According to DFT (r2SCAN), CdSe in P6_3/mmc has a calculated E_gap of 0.6 eV. In experiments on CdSe (wurtzite, P63mc), the band gap is 1.73 eV.
At the PET-OMat-S (machine-learned potential) level, FeCo5 in P-62m shows an average volume per atom of 11 Å3/atom.
At the DFT (PBEsol) level, Hg2OTe in I-42d shows an average volume per atom of 24 Å3/atom.
According to DFT (PBEsol), In2PAs in P3m1 has an average volume per atom of 27 Å3/atom.
At the SevenNet-l3i5+D3(BJ) (machine-learned potential) level, Zn2Al2Se5 in P-3m1 shows a VRH shear modulus G of 17.44 GPa, a Young's modulus (Voigt–Reuss–Hill average) of 45.33 GPa, an elastic stiffness c11 of 87.37 GPa, an elastic stiffness c12 of 40.15 GPa, an elastic stiffness c13 of 17.42 GPa and an elastic stiffness c33 of 44.14 GPa.
According to SevenNet-l3i5 (machine-learned potential), ScIrCoIn in F-43m (remark: without LO-TO splitting) has a top zone-centre optical mode of 200 cm^-1.
According to hybrid DFT (HSE06), Ti3Zn2In in P4/mmm has an average volume per atom of 17 Å3/atom.
At the hybrid DFT (HSE06) level, MgSe in P2_1/m (pressurized to 1.5 GPa) shows a calculated E_gap of 2.7 eV. In the lab, MgSe (zinc blende, F-43m) at ambient pressure shows a band gap of 4.05 eV (300 K).
At the DFT (r2SCAN) level, RaSrPd2O6 in P3m1 (remark: doubtful) shows a harmonic average of the effective mass of holes over crystal directions of 2.926 mₑ.
According to TM, TaTiWMo in F-43m has a density of electronic states g(E) within roughly 0.2 eV on either side of the Fermi level of 1.213 states/eV per atom and a mean Fermi velocity ⟨vF⟩ of 5.090 10⁵ m/s.
According to rev-vdW-DF2, PtZrSe3Te in P3m1 has a bulk modulus of 37 GPa.
At the mBEEF level, chalcopyrite ZnSnAs2 shows an average volume per atom of 25 Å3/atom. Experiment gives it a volume of 25.04 Å³/atom (diffraction).
According to N12-SX, WSn in P6/mmm has a calculated E_gap of 0.0 eV.
According to DFT (PBEsol), CsSrH2F in P4/mmm ((001)-plane biaxial strain: +1%) has a calculated smallest direct gap of 2.473 eV.
According to r2SCAN-L, Hf2WN3 in Immm has a density of electronic states g(E) within roughly 0.2 eV on either side of the Fermi level of 0.322 states/eV per atom.
According to DFT (r2SCAN), W2SiP in P4mm has a wavenumber of the lowest-lying optical phonon at the Brillouin zone centre (negative if imaginary) of 156.4 cm^-1.